1. Ba2ZrSnO6 (Fm-3m): HSE06 atomic volume 14.3 Å3/atom
2. LiYI4 (P2/m): rev-vdW-DF2 atomic volume 36.6 Å3/atom
3. orthorhombic Ba4AsBr5 (#71): r2SCAN+rVV10 atomic volume 39.6 Å3/atom
4. orthorhombic Ti6CoNi2Pd3 (#65): r2SCAN atomic volume 14.2 Å3/atom
5. orthorhombic Hf5ZrSi3 (#38): r2SCAN atomic volume 19.0 Å3/atom
6. orthorhombic ordered CaAg2Sn0.5Ge1.5 (#38): PBEsol atomic volume 20.9 Å3/atom
7. Zr6PtPd (I4/mmm): EAM (force field) atomic volume 21.5 Å3/atom
8. Sc3Fe2Cu (P4/mmm): SevenNet-0 (machine-learned potential) atomic volume 16.0 Å3/atom
9. TiPtS4 (I41md): SevenNet-0 (machine-learned potential) atomic volume 18.9 Å3/atom
10. InGaS2 (P21/m): HSE06 atomic volume 29.1 Å3/atom
11. orthorhombic LaNi2Pt2Ga6 (#38): SevenNet-0 (machine-learned potential) atomic volume 16.6 Å3/atom
12. La2IrRhAu (Pm): PBEsol atomic volume 22.5 Å3/atom
13. Sn2PtS6 (R-3): PET-OMat-S+D3(BJ) (machine-learned potential) (remark: doubtful: it relaxed to a cell whose proportions differ from the given one's by over 8%) atomic volume 20.9 Å3/atom
14. monoclinic Ba3Sr3ZrO8 (#12): SOGGA11 atomic volume 19.6 Å3/atom
15. monoclinic AgZn4 (#12): PBEsol atomic volume 14.5 Å3/atom
16. tetragonal Mg3SnSe4 (#121): r2SCAN atomic volume 29.0 Å3/atom
17. orthorhombic W2Cr (#63): PBEsol atomic volume 14.3 Å3/atom
18. Ag2Cd4InGaSe8 (Amm2): HSE06 atomic volume 27.8 Å3/atom
19. rhombohedral Sr2PdAl (#160): r2SCAN atomic volume 34.6 Å3/atom
20. In2S3 (Imm2): r2SCAN atomic volume 26.8 Å3/atom; vs measured: In2S3 (R-3c): volume = 21.83 Å³/atom (diffraction)
21. tetragonal La4Ag3Sn (#139): PET-OMat-S (machine-learned potential) atomic volume 28.9 Å3/atom
22. SrPb2I6 (C2/m): r2SCAN+rVV10 atomic volume 43.4 Å3/atom
23. monoclinic Ca2La2InSnGe4 (#10): PBEsol atomic volume 24.5 Å3/atom
24. rhombohedral MgTi2C (#166): PET-MAD-S 1.6 (machine-learned potential) atomic volume 15.1 Å3/atom
25. tetragonal ordered Ta1.5Nb0.5Mn (#123): r2SCAN atomic volume 15.5 Å3/atom
26. Nb3CrAl2C2 (P3m1): PBEsol atomic volume 13.5 Å3/atom
27. monoclinic In6NSb3As2 (#8): PBEsol atomic volume 28.4 Å3/atom
28. rhombohedral ordered Cd0.8Zn0.2S0.8Te0.2 (#160): PET-OMAD-S+D3(BJ) (machine-learned potential) atomic volume 24.5 Å3/atom
29. tetragonal TiNb7 (#139): PET-OMAD-S (machine-learned potential) atomic volume 17.4 Å3/atom
30. monoclinic MgLi2SiSe3S (#8): HSE06 atomic volume 22.4 Å3/atom
31. monoclinic MnBiS2 (#12): HISS (remark: doubtful) atomic volume 22.6 Å3/atom
32. trigonal La6Co2Pd (#162): PBEsol atomic volume 30.2 Å3/atom